Computed values

PBEsol predicts that rhombohedral Sn6BiAs3 in R-3m, rhombohedral has a volume of 31.5 Å³ per atom.
r2SCAN0 predicts that cubic SrZrO3 in Pm-3m has a theoretical smallest direct gap of 6.452 eV.
PBEsol gives orthorhombic MgZn3O4 in Pmm2, orthorhombic a longest distance from O to its first shell of neighbours of 1.982 Å.
BLYP predicts that trigonal InSc3Al2N6 in P3m1, trigonal (constrained to the InGa3Al2N6 lattice) has a hole mass (harmonic mean over directions) of 0.890 m_e.
r2SCAN+rVV10 gives CdAuSb in P4/nmm a volume of 24.8 Å³ per atom.
RPBE gives orthorhombic gold(III) sulfide in Fdd2, orthorhombic a formation energy of 0.21 eV per atom.
HSE06@PBE predicts that diamond (carbon) (pressurized to 12 GPa) has a theoretical band gap of 5.32 eV. Experimentally, C (diamond, Fd-3m) at ambient pressure has a band gap of 5.5 eV (bulk).
PBEsol0 gives cubic HfO2 in Fm-3m a theoretical smallest direct gap of 6.128 eV. Measurements on HfO2 (phase not stated) find a smallest direct gap of 5.9 eV.
PBEsol gives monoclinic PdNi3Ge2Si2 in Pm, monoclinic ((001) in-plane biaxial strain of -1.5%) a lattice constant a of 5.273 Å, a lattice constant b of 3.351 Å, a lattice constant c of 5.890 Å, a density of 7.722 g/cm³, a mean distance to the nearest neighbour of 2.321 Å and a shortest distance from Si to its first shell of neighbours of 2.226 Å.
PBEsol predicts that Hf3Pt in P63/mmc (at 10 GPa) has a lattice constant a of 5.819 Å, a lattice constant c of 4.923 Å, a density of 16.81 g/cm³, a mean distance to the nearest neighbour of 2.843 Å, a shortest distance from Pt to its first shell of neighbours of 2.910 Å and a longest distance from Pt to its first shell of neighbours of 2.952 Å.
HSE06 gives a sheet of H2ZnO2 (+1% biaxial strain in its plane) a theoretical smallest direct gap of 3.959 eV.
r²SCAN gives orthorhombic MoAg in Cmmm, orthorhombic a lattice constant a of 3.377 Å, a lattice constant b of 4.069 Å, a lattice constant c of 4.712 Å, a density of 10.45 g/cm³, a mean distance to the nearest neighbour of 2.644 Å and a shortest distance from Mo to its first shell of neighbours of 2.644 Å.
PBEsol gives monoclinic MgZnO2 in C2/m, monoclinic (+2% strain along [001], no Poisson relaxation) a theoretical smallest direct gap of 2.269 eV. Experimentally, MgZnO2 (alloy, P63mc) has a band gap of 4.5 eV (film).
PBEsol gives SnN in Fm-3m a bulk modulus of 146 GPa.
LDA predicts that CuAu-ordered InGaSb2 has a shear modulus (Hill average) of 25.20 GPa, a Young's modulus (Hill average) of 64.99 GPa, an elastic constant C11 of 87.04 GPa, an elastic constant C12 of 27.46 GPa, an elastic constant C13 of 39.76 GPa and an elastic constant C33 of 75.10 GPa.
HSE06@PBE predicts that Al5P4As in Imm2 has a theoretical smallest direct gap of 2.199 eV.
PBE predicts that Sn2GeSiO8 in P2/m has a mean electron effective mass of 0.21 electron masses.
r2SCAN+D3(BJ) gives trigonal HfTiSe2Te2 in P3m1, trigonal ((0001) in-plane biaxial strain of -1.5%) a density of states within about 0.2 eV of the Fermi level of 0.250 states/eV per atom, an energy relative to the unstrained cell of 4.543 meV/atom and a mean in-plane stress, positive in tension of -1.655 GPa.
PET-OMAD-S (machine-learned potential) gives TiMo3N4 in C2/m a bulk modulus of 320 GPa.
PBE+U gives Y4Mn9O17 in P1 a largest spin moment on one atom of 4.580 μB.
rev-vdW-DF2 gives tetragonal MgCu3O4 in P4mm, tetragonal a density of states within about 0.2 eV of the Fermi level of 0.348 states/eV per atom.
PBE gives orthorhombic Tl2OsCl3Br3 in Fmm2, orthorhombic a net magnetic moment of 0.22 μB per atom.
revPBE gives Cu2SnMoSe6 in R3 a density of states within about 0.2 eV of the Fermi level of 0.443 states/eV per atom.
PET-OMat-S+D3(BJ) (machine-learned potential) predicts that hexagonal WMoSe4 in P-6m2, hexagonal ((0001) in-plane biaxial strain of +1.6%) has a volume of 20.4 Å³ per atom.
PET-MAD-S 1.6 (machine-learned potential) predicts that a 2D form of gallium selenide (-0.8% in-plane biaxial strain) has a lowest optical phonon at the zone centre (negative if imaginary) of 53.64 cm⁻¹.
rev-vdW-DF2 predicts that trigonal Ge2SbBiTe5 in P3m1, trigonal has a formation energy of -0.14 eV per atom.
LDA gives orthorhombic TiSi2O6 in C222, orthorhombic (biaxially strained by +2.4% in the (100) plane, cell otherwise fixed) a hole mass (harmonic mean over directions) of 2.181 m_e and a mean in-plane stress, positive in tension of 5.819 GPa.
PBEsol predicts that orthorhombic CoPd3Ni2 in Amm2, orthorhombic ((001) in-plane biaxial strain of +2%) has a longest distance from Pd to its first shell of neighbours of 2.700 Å and a strain normal to the (001) plane of -1.830 %.
rigid-ion Morse (force field) predicts that Ge2SnSiO8 in Pmmm has a volume of 9.8 Å³ per atom.
PBEsol+D3 predicts that triclinic H12CuSnN2O6 in P-1, triclinic has a hole mass (harmonic mean over directions) of 2.744 m_e and a largest spin moment on one atom of 0.578 μB.
PET-OMat-S (machine-learned potential) predicts that B3 aluminum phosphide (biaxially strained by -3% in the (110) plane, cell otherwise fixed) (remark: without LO-TO splitting) has a highest zone-center phonon frequency of 460 cm⁻¹. In the lab, unstrained AlP (F-43m) shows a zone-centre TO phonon of 54.6 meV (300 K).
PET-OMAD-S (machine-learned potential) predicts that tetragonal tungsten monoboride (-4.5% axial strain in the [001] direction) has an energy relative to the unstrained cell of 28.84 meV/atom and a uniaxial stress, positive in tension of -20.98 GPa.